First-principles data

1. 4Ha-niobium(IV) selenide, isolated sheet, 2-layer stack: r2SCAN meta-GGA workfunction 5.7 eV [experiment: NbSe2 (P63/mmc): work function 5.9 eV]
2. scheelite-type hafnium germanate, neutral missing O atom (v<sub>O</sub>), supercell of 24 atoms: HSE06@PBE calculated largest gap near E<sub>F</sub> 4.103 eV, calculated ε(lowest unoccupied) − ε(highest occupied) 4.103 eV
3. Ga<sub>4</sub>AlAs<sub>5</sub>(010) slab (Cm), slab thickness = 4.0 Å: DFT (PBEsol) electron affinity χ 3.6 eV
4. Al<sub>3</sub>InP<sub>2</sub>AsSb (Pmm2): DFT (PBE) (remark: doubtful) mean high-frequency relative permittivity 10.64, long-wavelength refractive index n<sub>∞</sub> averaged over polarisation directions 3.262
5. Sc2Ti2O7 (C2/m): DFT (PBE) calculated largest gap near E<sub>F</sub> 3.697 eV, calculated ε(lowest unoccupied) − ε(highest occupied) 3.697 eV
6. dicesium oxide(11-20) slab (R-3m), slab thickness = 10.7 Å: HSE06@PBE ionization potential 3.2 eV
7. ZrWN<sub>2</sub>O<sub>2</sub>(010) slab (Pc), slab thickness = 10.2 Å: DFT (PBE) E<sub>surf</sub> 0.2 J m⁻²
8. L10 NiFe(110) slab, slab thickness = 10.5 Å: DFT (PBEsol) workfunction 4.7 eV
9. marcasite-type ruthenium diantimonide (Pnnm), Co at the Ru position (Co<sub>Ru</sub>), 1-in-8 replacement: DFT (PBEsol) calculated ε(lowest unoccupied) − ε(highest occupied) 0.000 eV
10. MgLa<sub>2</sub>Ni<sub>2</sub> (P4/mbm), neutral missing La atom (v<sub>La</sub>), 30-atom supercell, referenced to the pure elements: PET-OMat-S (machine-learned potential) formation energy 3.0 eV
11. SnSi<sub>3</sub>Ge<sub>4</sub> (P3m1), neutral Sn self-interstitial (Sn<sub>i</sub>), supercell of 32 atoms: DFT-LDA near-Fermi-level density of states (DOS, window half-width ≈ 0.4 eV) 0.150 states/eV per atom
12. GeSi2N4 (P21/m), Ga substituting for Si (site 1 of 2), 1 in 8: DFT (PBEsol) (remark: doubtful: the moment doesn't fit the electron count, so bands are partly filled on this k-mesh) total magnetization of the cell 0.705 μ_B, max. atomic spin moment m<sub>s</sub> 0.148 μ_B
13. HfPdSi, thin (001)-oriented layer, thickness ~11 Å, Ni replacing the outermost Si atoms: DFT-LDA near-Fermi-level density of states (DOS, window half-width ≈ 0.2 eV) 0.716 states/eV per atom
14. fluorite-type AuIn<sub>2</sub>, Ag at the Au position (Ag<sub>Au</sub>), 12.5% Ag-doped: DFT (PBE) near-Fermi-level density of states (DOS, window half-width ≈ 0.4 eV) 0.352 states/eV per atom
15. AlB2-type ZrB2 (P6/mmm): MACE-MPA-0 (machine-learned potential) atomic volume 10 Å³ per atom [experiment: volume 10.18 Å³/atom (diffraction)]
16. AgLi5AlSn (R3m), In substituting for Ag, 1 in 4: DFT (PBEsol) ΔE<sub>sub</sub> -0.1 eV
17. Cu2GaAlO4 (Pnnm): r2SCAN meta-GGA (remark: doubtful) directionally averaged hole effective mass (harmonic mean) 4.624 m_0
18. KPd<sub>2</sub>O<sub>3</sub> (R-3m), neutral missing K atom (v<sub>K</sub>), supercell of 24 atoms: vdW-DF-C09 (remark: doubtful: the moment doesn't fit the electron count, so bands are partly filled on this k-mesh) calculated largest gap near E<sub>F</sub> 0.592 eV, calculated ε(lowest unoccupied) − ε(highest occupied) 0.000 eV
19. Si<sub>3</sub>GeSn<sub>2</sub> (P1), neutral missing Sn atom (v<sub>Sn</sub>) (site 3 of 4), 24-atom supercell, referenced to the pure elements: DFT-LDA (remark: doubtful: it includes the strain energy of another functional's geometry) formation energy 2.3 eV
20. antifluorite dimagnesium germanide(111) slab (Fm-3m), slab thickness = 7.3 Å: PET-OMAD-S (machine-learned potential) E<sub>surf</sub> 0.6 J m⁻²
21. RuIr (R-3m): DFT (PBEsol) unit-cell parameter a 2.684 Å, unit cell dimension c 13.18 Å, crystal density 17.77 g/cc, avg. NN distance r<sub>NN</sub> 2.684 Å, minimum atomic pair distance r<sub>min</sub> 2.684 Å
22. ZrTaB4 (P6/mmm), Hf substituting for Zr, 1 in 4: DFT (PBEsol) unit-cell parameter a 3.116 Å, unit cell dimension c 6.765 Å, mean dopant-site bond length (CN = 12) 2.504 Å, change in cell volume per atom -0.424 %
23. CuAuSn, thin (001)-oriented layer, thickness ≈ 13 Å, indexed as {001} in the underlying tetragonal cell, Pb substituted for the outermost Sn: r2SCAN meta-GGA (remark: doubtful) workfunction 4.2 eV
24. macedonite (lead(II) titanate), neutral H interstitial (H<sub>i</sub>), 30-atom supercell, referenced to the pure elements: DFT (PBEsol) formation energy 1.2 eV